When orthorhombic intermetallic Ba$_3$MgSn$_3$ (#63) is calculated with r²SCAN, the volume is 37.5 Å³/atom.
We ran r2SCANh on Al2Te4O11 (P21/c) and found that its volume is 14.2 Å³/atom.
We ran r2SCAN+rVV10 on orthorhombic rubidium nickel phosphide (Rb$_2$NiP$_2$) (#63) and found that its volume is 26.2 Å³/atom.
We ran r²SCAN on SrIn2As2 (P63/mmc) and found that its volume is 28.5 Å³/atom.
When monoclinic hafnium iridium germanide (Hf$_2$IrGe) (#11) is calculated with r²SCAN, the volume is 18.8 Å³/atom.
When tetragonal intermetallic SrZnIn$_2$Sn (#107) is calculated with r²SCAN, the volume is 26.6 Å³/atom.
When orthorhombic scandium iridium boride (Sc$_3$IrB$_7$) (#63) is calculated with r²SCAN, the volume is 10.2 Å³/atom.
When rhombohedral niobium oxide (Nb$_3$O) (#167) is calculated with r²SCAN, the volume is 14.9 Å³/atom.
We ran r²SCAN on monoclinic hafnium zirconium oxide (Hf$_3$ZrO) (#12) and found that its volume is 18.5 Å³/atom.
We ran r2SCAN+rVV10 on trigonal lead diselenide (#164) and found that its volume is 26.0 Å³/atom.
When orthorhombic intermetallic PdZnIn (#62) is calculated with r2SCAN+rVV10, the volume is 16.7 Å³/atom.
When η6-Sn$_4$Cu$_5$ (#5) is calculated with MS2, the volume is 17.5 Å³/atom.
When tetragonal InAsS$_4$ (#82) is calculated with HSEsol, the volume is 25.4 Å³/atom.
When cubic magnesium copper silicide (Mg$_6$Cu$_{16}$Si$_7$) (#225) is calculated with GGA-PBEsol, the volume is 13.3 Å³/atom. As measured, it has a volume of 13.63 Å³/atom (diffraction).
We ran HSE on monoclinic calcium lanthanum titanium oxide (CaLa$_2$TiO$_6$) (#14) and found that its volume is 13.5 Å³/atom.
We ran r²SCAN on Fe4Ni5Zn (P4/mmm) and found that its volume is 11.3 Å³/atom.